DFT results

BaAuSn3 (I4mm)
functional: DFT (r2SCAN)
crystallographic density Dx: 8.016 g/cm³
average nearest-neighbor distance: 2.962 angstrom
a: 5.060 angstrom
unit cell dimension c: 11.17 angstrom
average Sn-site bond length (first coordination sphere): 2.932 angstrom
experimental value: a = 4.997, c = 11.111 Å (293 K, diffraction)

ThCs₂Cl₄I₂ (C2/m, No. 12)
functional: DFT (r2SCAN)
crystallographic density Dx: 4.113 g/cm³
average nearest-neighbor distance: 2.989 angstrom
a: 14.60 angstrom
b-axis lattice constant: 7.827 angstrom
unit cell dimension c: 6.317 angstrom
angle between the a and c axes of the conventional cell: 91.65 °

Sr2YSbO6 (C2/m)
functional: hybrid DFT (HSE06)
crystallographic density Dx: 5.712 g/cm³
average nearest-neighbor distance: 2.113 angstrom
a: 10.03 angstrom
b-axis lattice constant: 5.828 angstrom
unit cell dimension c: 5.854 angstrom
angle between the a and c axes of the conventional cell: 125.0 °

TaTiK₂O₆ (Fm-3m, No. 225)
functional: DFT (r2SCAN)
crystallographic density Dx: 5.389 g/cm³
average nearest-neighbor distance: 2.138 angstrom
a: 7.920 angstrom
average distance from the Ti site to its 6 nearest neighbors: 1.970 angstrom

Pb4ZnS4Se (R3m)
functional: DFT (r2SCAN)
crystallographic density Dx: 5.748 g/cm³
average nearest-neighbor distance: 2.650 angstrom
a: 4.050 angstrom
unit cell dimension c: 67.20 angstrom
average distance from the Pb site to its 4 nearest neighbors: 2.899 angstrom

Al₂RhPt₃Y₂ (P3m1, No. 156)
functional: DFT (r2SCAN)
crystallographic density Dx: 10.36 g/cm³
average nearest-neighbor distance: 2.670 angstrom
a: 4.288 angstrom
unit cell dimension c: 9.260 angstrom
average distance from the Rh site to its 11 nearest neighbors: 2.846 angstrom

PtPdPb (C2/m)
functional: DFT (r2SCAN)
crystallographic density Dx: 15.29 g/cm³
average nearest-neighbor distance: 2.807 angstrom
a: 9.894 angstrom
b-axis lattice constant: 4.093 angstrom
unit cell dimension c: 5.642 angstrom
angle between the a and c axes of the conventional cell: 104.7 °

FeOCl-type zirconium nitride bromide
functional: r2SCAN+D3(BJ)
crystallographic density Dx: 4.770 g/cm³
average nearest-neighbor distance: 2.346 angstrom
a: 3.611 angstrom
b-axis lattice constant: 4.104 angstrom
unit cell dimension c: 8.699 angstrom
average distance from the Zr site to its 4 nearest neighbors: 2.144 angstrom
experimental value: a = 4.116, b = 3.581, c = 8.701 Å (on the paper's own axes)